Calculated properties

Compound & Space group & System & measured & Method & Remark & Result \\
\hline
TmMg2Sn & P4/mmm & - & - & r²SCAN+rVV10 & - & enthalpy of formation -0.45 eV per atom \\
Gd2Ni2In & Cmmm & - & - & r2SCAN meta-GGA & - & ρ$_{calc}$ 8.77 g/cm^3; ΔE vs. competing phases -22 meV per atom; E$_{coh}$ 4.43 eV per atom; total DOS at the Fermi energy 0.60 per eV per atom \\
Zr8Ga4CN3 & P-3m1 & - & - & r2SCAN meta-GGA & - & net spin moment 0.00 Bohr magnetons per atom \\
(11$\bar{2}$2) ZrOsGe surface & P$\bar{6}$2m, No. 189 & - & - & r2SCAN meta-GGA & - & surface energy γ 2.19 J/m² \\
SnTe5 & P2/m & (110) surface & - & r²SCAN+rVV10 & - & surface energy γ 0.32 J/m² \\
Zn$_{3}$N$_{2}$ & Ia$\bar{3}$, No. 206 & B$_{\mathrm{i}}$ & - & r2SCAN meta-GGA & may include the filling of a band & E$_{bind}$ (single B interstitial) -1.51 eV \\
Y$_{2}$C electride & R$\bar{3}$m, No. 166 & - & - & r²SCAN+rVV10 & - & ρ$_{calc}$ 4.57 g/cm^3; ΔE vs. competing phases -66 meV per atom; E$_{coh}$ 5.90 eV per atom; total DOS at the Fermi energy 0.41 per eV per atom \\
Ba$_{3}$ZnAl$_{4}$ & P6$_{3}$mc, No. 186 & - & - & r2SCAN meta-GGA & - & ρ$_{calc}$ 4.15 g/cm^3; ΔE vs. competing phases 2 meV per atom; E$_{coh}$ 3.04 eV per atom; total DOS at the Fermi energy 0.50 per eV per atom \\
ZrV2N & P4/nmm & - & - & r2SCAN meta-GGA & - & ρ$_{calc}$ 6.48 g/cm^3; ΔE vs. competing phases -3 meV per atom; E$_{coh}$ 5.94 eV per atom; total DOS at the Fermi energy 0.56 per eV per atom \\
Lu2MgTe4 & P2/m & - & - & r²SCAN+rVV10 & - & enthalpy of formation -1.36 eV per atom \\
(110) ZrPt$_{8}$ surface & I4/mmm, No. 139 & - & - & r2SCAN meta-GGA & - & surface energy γ 1.88 J/m² \\
La3Ni2O7 & Cmcm & (100) surface & - & r2SCAN meta-GGA & - & H$_{2}$O adsorption energy (r2SCAN) -0.92 eV; NH$_{3}$ adsorption energy (r2SCAN) -0.65 eV; H$_{2}$O adsorption energy minus NH$_{3}$ adsorption energy with the r2SCAN meta-GGA functional -0.265 eV \\
pyrochlore Nd$_{2}$Pt$_{2}$O$_{7}$ & - & - & volume 12.80 Å³/atom (diffraction) & r²SCAN+rVV10 & - & cell volume per atom 12.8 Å^3/atom \\
Ba$_{2}$Ir$_{3}$O$_{9}$ & I23, No. 197 & - & - & r2SCAN meta-GGA & - & shear modulus μ 46 GPa; elastic modulus 118 GPa \\
(0001) Ti$_{2}$AsTe$_{2}$ surface & R$\bar{3}$m, No. 166 & - & - & optB86b-vdW & - & surface energy γ 0.23 J/m² \\
GdGa & Cmcm, No. 63 & - & - & r2SCAN meta-GGA & - & enthalpy of formation -0.70 eV per atom \\
CuTaO$_{3}$ & R$\bar{3}$c, No. 167 & ion: O, by: vacancy, directions: 3 & - & r²SCAN (on a learned potential's structures, which DFT didn't relax again where its forces were small, with any size correction from that potential's own relaxations) & here with no correction for the supercell's size & 3D percolation barrier for vacancy-mediated O migration 0.88 eV \\
Rb$_{16}$MgFe$_{15}$F$_{48}$ & Fmmm, No. 69 & - & - & r²SCAN+U & - & maximum local magnetic moment 3.46 Bohr magnetons; saturation magnetisation μ_0M_s 0.04 T; energetic preference for ferromagnetism over the lowest-lying alternative ordering -31 meV per magnetic atom \\
Ti$_{3}$W$_{13}$ & Pm$\bar{3}$m, No. 221 & - & - & r2SCAN meta-GGA & - & ρ$_{calc}$ 16.65 g/cm^3; ΔE vs. competing phases 20 meV per atom; E$_{coh}$ 7.41 eV per atom; total DOS at the Fermi energy 0.52 per eV per atom \\
(102) Ta$_{11}$Al$_{4}$ surface & P2/m, No. 10 & - & - & r2SCAN meta-GGA & - & surface energy γ 2.65 J/m² \\
CsCuSe$_{4}$ & P2$_{1}$2$_{1}$2$_{1}$, No. 19 & - & - & r2SCAN meta-GGA & - & calculated smallest direct band-gap energy E$_{g}$,dir 1.37 eV \\
Fe$_{4}$Ni & R$\bar{3}$m, No. 166 & - & - & r2SCAN meta-GGA & - & ρ$_{calc}$ 8.04 g/cm^3; ΔE vs. competing phases 22 meV per atom; E$_{coh}$ 4.70 eV per atom; total DOS at the Fermi energy 0.60 per eV per atom \\
(001) Pd$_{16}$B$_{3}$ surface & C2/c, No. 15 & - & - & RPBE & - & RPBE molecular adsorption energy of O$_{2}$ -0.58 eV \\
YAg4Al2 & I4/mmm & (101) surface & - & r2SCAN meta-GGA & - & surface energy γ 1.20 J/m² \\
Pb$_{31}$SnSe$_{32}$ & Pm$\bar{3}$m, No. 221 & - & - & r²SCAN+rVV10 & - & enthalpy of formation -0.66 eV per atom \\
MnSc7In8Se16 & C2/m & - & - & HSEsol & - & ρ$_{calc}$ 5.45 g/cm^3; ΔE vs. competing phases 69 meV per atom \\
(01$\bar{1}$2) Pb$_{2}$PrSbO$_{6}$ surface & R$\bar{3}$, No. 148 & - & - & r2SCAN meta-GGA & 4f levels left out & electron affinity χ from a semilocal functional 2.07 eV; ionisation potential from a semi-local functional 5.38 eV \\
(103) Sr$_{2}$CaTi$_{3}$O$_{9}$ surface & P4/mmm, No. 123 & - & - & r2SCAN meta-GGA & - & surface energy γ 1.20 J/m² \\
La3SmFe4O12 & Pm & - & - & r²SCAN+U & - & shear modulus μ 85 GPa; elastic modulus 219 GPa \\
Ag$_{2}$HgSiSeS$_{3}$ & Cm, No. 8 & - & - & HSE06 hybrid DFT & - & enthalpy of formation -0.41 eV per atom \\
Zn2SnSiN4 & Pmn21 & - & - & HSE06 hybrid DFT & - & calculated smallest direct band-gap energy E$_{g}$,dir 2.59 eV; bandgap calculated with spin–orbit coupling (SOC) 2.59 eV \\
monoclinic Lu2O3 & C2/m & - & Lu2O3 (cubic, Ia-3): band gap 5.8 eV & HSE06 hybrid DFT & - & calculated smallest direct band-gap energy E$_{g}$,dir 5.74 eV \\